crystal  space group  case  theory  remark  result  measured
LaCuO3  R-3c  Mn substituting for Cu, 1 in 8  PBEsol  doubtful  energy of substitution -3.94 eV  -
Pd4In3  R-3  Sn substituting for In, 1 in 12  BEEF-vdW  doubtful: it includes the strain energy of another functional's geometry  energy of substitution 0.00 eV  -
Ca₂Zn₃Al  P6₃/mmc, hexagonal  -  HSE06  -  average volume per atom 20.7 Å^3/atom  -
TiAl5  C2/m  (010) surface, 17.1 Å film  PBEsol  -  surface energy γ 1.00 J/m^2  -
IrB  -  (100)-oriented film, about 8 Å thick, with Co for the outermost Ir  HSE06  -  magnetic moment 0.25 μB per atom  -
Ni₃Si₄  C2/m, monoclinic  (001) slab, 17.9 Å film  LDA  -  work function 4.68 eV  -
Co₃Ga₄  R-3m, rhombohedral  (0001) slab, 6.4 Å film  r²SCAN  -  computed band-gap energy 0.00 eV  -
Ga₃Al₂PAs₄  Cm, monoclinic  -  HSE06  -  computed E_g^dir 2.041 eV  -
CsPbCl2Br  P4/mbm  (100) surface, 7.7 Å film  PBEsol  -  surface energy γ 0.12 J/m^2  -
In₄Sn₅  C2/m, monoclinic  (010) slab, 7.2 Å film  HSEsol  doubtful: it includes the strain energy of another functional's geometry  surface energy γ 0.44 J/m^2  -
Zr4I4BrCl3  P1  -  r²SCAN+D3(BJ)-ATM  -  harmonic average of the effective mass of holes over crystal directions 1.115 m_0; E_mix (ref. ZrICl and ZrIBr, both Cm) 1.291 meV/atom  -
Sc₃RuPt₂  P-3m1, trigonal  (10-10) slab, 15.8 Å film  HSE06  -  work function 3.48 eV  -
Mg₃Y₃Pt₂Al  P31m, trigonal  point defect La_Y, 1 in 9  LDA  -  density of electronic states g(E) within roughly 0.4 eV on either side of the Fermi level 0.689 states/eV per atom  -
Hf₃GaN  Cmcm, orthorhombic  point defect Hᵢ⁰, 30-atom cell, from the pure elements  rMS-RPBEl  doubtful: it includes the strain energy of another functional's geometry  defect formation energy -0.42 eV  -
Mg₃Pt₂Au  P4/mmm, tetragonal  point defect V_Au⁰, 54-atom cell, from the pure elements  PET-OMat-S (machine-learned potential)  -  defect formation energy 1.21 eV  -
PbSeO4  P21/c  (001) surface, 7.0 Å film  r²SCAN+rVV10  -  computed E_g^dir 3.920 eV  bulk PbSeO4 (P21/c): band gap = 4.3 eV (powder, diffuse reflectance)
Na₂PdO₃  C2/m, monoclinic  point defect V_Pd⁰, 36-atom cell  HSE06  -  computed largest eigenvalue gap in the neighborhood of the Fermi level 1.169 eV; computed electronic gap between occupied and empty levels 0.411 eV; total spin moment per cell 4 μ_B; largest on-site spin moment 0.738 μ_B  -
Co₂Ni  -  (001)-oriented film, about 10 Å thick ({100} on the underlying cubic axes), with Rh for the outermost Co  HSEsol  -  largest on-site spin moment 2.197 μ_B  -
ScNbB3  Cmcm  (001) surface, 10.9 Å film  r²SCAN  -  surface energy γ 3.31 J/m^2  -
CrGe  P6/mmm, hexagonal  (10-10) slab, 18.6 Å film  HISS  -  computed band-gap energy 0.00 eV  -
K₂RuBr₆  C2/m, monoclinic  -  HSE06  -  magnetic moment 0.22 μB per atom  -
Au₃Cu₂  R-3m, rhombohedral  point defect Cd_Au (next to 9 Au and 3 Cu), 1 in 21  r²SCAN+SOC  -  density of electronic states g(E) within roughly 0.4 eV on either side of the Fermi level 0.302 states/eV per atom  -
B8 AlAs  -  point defect Hf_Al, 1 in 18  r²SCAN  -  energy of substitution -1.48 eV  -
Rh₂In₃  P-3m1, trigonal  (0001) slab, 16.4 Å film  TASK  -  density of electronic states g(E) within roughly 0.2 eV on either side of the Fermi level 0.433 states/eV per atom  -